SrSe3 [P-421m] was studied in GW (G0W0 from HSE06), where its calculated band gap equals 2.5 eV. Within HSE06+D3, α-As2Te3 [C2/m] (-2% biaxial strain in the (001) plane) is found to have a calculated band gap of 0.6 eV. In experiments on unstrained As2Te3 (C2/m), the band gap is 1.0 eV (298 K). Within hybrid DFT (HSE06), barium gallium telluride (BaGa2Te4) [Cccm] is found to have a calculated band gap of 1.3 eV. Within hybrid DFT (HSE06), calcium cadmium vanadium oxide (CaCdVO4) [Cm] is found to have a calculated band gap of 3.0 eV. Within hybrid DFT (HSE06), TaZrCrMo3 intermetallic [R3m] (at the lattice parameters of HfZrCrMo3) is found to have a calculated band gap of 0.0 eV. Li2HfZnIn2 intermetallic [I4mm] was studied in r²SCAN+SOC, where its calculated band gap equals 0.0 eV. Within r²SCAN0, ordered AlP0.4As0.2Sb0.4 [R3m] is found to have a calculated band gap of 1.8 eV. NiIn6 intermetallic [P4/mmm] was studied in HISS+SOC, where its calculated band gap equals 0.0 eV. InAgSTe [I212121] was studied in evGW@r²SCAN, where its calculated band gap equals 1.1 eV. ordered CdS0.2Se0.2Te0.6 [R3m] (uniaxial [0001] strain of +1.6%) was studied in DFT (r2SCAN), where its calculated band gap equals 0.5 eV. Within hybrid DFT (HSE06), strontium calcium antimonide (SrCaSb) [I4/mmm] is found to have a calculated band gap of 0.6 eV. Within HISS, zinc-blende InSb [F-43m] (+2% [110] uniaxial strain, lateral dimensions fixed) is found to have a calculated band gap of 0.6 eV. Experimentally, unstrained InSb (zincblende, F-43m) has a band gap of 0.17 eV (300 K). AgTaWMo intermetallic [Pm] was studied in HSE12s, where its calculated band gap equals 0.0 eV. KBaHgSb [F-43m] was studied in hybrid DFT (HSE06), where its calculated band gap equals 1.3 eV. Within hybrid DFT (HSE06), antiferroelectric NaCN is found to have a calculated band gap of 6.9 eV. AuAg3 intermetallic [P63/mmc] was studied in hybrid DFT (HSE06), where its calculated band gap equals 0.0 eV. Within HSE06+D3(BJ), Hg4Te3Se [Pm] is found to have a calculated band gap of 0.7 eV. Within hybrid DFT (HSE06), Hf2Pt3 intermetallic [I4/mmm] is found to have a calculated band gap of 0.0 eV. Within hybrid DFT (HSE06), ordered Cu2Sn0.5Si0.5S3 [Cm] is found to have a calculated band gap of 1.5 eV. Measurements on Cu2Sn0.5Si0.5S3 (alloy, Cc) find a band gap of 1.4 eV. ordered MgZn0.25Cd0.75Al [P-43m] was studied in DFT (r2SCAN), where its calculated band gap equals 0.0 eV. Ge4CuSSe4 [R3m] was studied in hybrid DFT (HSE06), where its calculated band gap equals 0.0 eV. Within HSE06@PBE, CdCN2 [R-3m] is found to have a calculated band gap of 3.5 eV. Within rVV10, WTaSe3Te [P3m1] (biaxially strained by -1.5% in the (0001) plane) is found to have a calculated band gap of 0.0 eV. Within HSE03, Pb2GeSn [P3m1] (-0.8% biaxial strain in the (0001) plane) is found to have a calculated band gap of 0.0 eV. CaScRh2 intermetallic [P4/mmm] (at the lattice parameters of CaYRh2) was studied in hybrid DFT (HSE06), where its calculated band gap equals 0.0 eV. niobium cadmium chloride (Nb2CdCl6) [C2/m] was studied in sX-LDA, where its calculated band gap equals 0.0 eV. Within hybrid DFT (HSE06), magnesium antimonide (MgSb2) [I4122] is found to have a calculated band gap of 1.4 eV. Within HSEsol, tantalum niobium titanium nitride (TaNbTiN3) [Amm2] (at the lattice parameters of TaNbVN3) is found to have a calculated band gap of 0.0 eV. GaRh3 intermetallic [I4/mmm] was studied in WC, where its calculated band gap equals 0.0 eV. Zr8Pt2CuNi intermetallic [I4/mmm] was studied in HISS, where its calculated band gap equals 0.0 eV. Within hybrid DFT (HSE06), Au2CuSn intermetallic [Pm] is found to have a calculated band gap of 0.0 eV. As4Se5 [P21/m] (at the lattice parameters of As4S5) was studied in HSE06+D3(BJ), where its calculated band gap equals 1.3 eV.